{"formula": "3R-silver gallate", "case": "under uniaxial strain of +2% in the [11-20] direction, other dimensions fixed", "expt.": "unstrained AgGaO2 (3-layer polytype, R-3m): highest zone-centre phonon = 674 cm⁻¹ (powder, Raman)", "xc": "PBEsol", "remark": "without LO-TO splitting", "highest Γ-point phonon frequency [cm-1]": 640}
{"formula": "MoRu2Ni", "sg": "P-6m2", "xc": "HSE06", "bulk modulus B0 [GPa]": 280}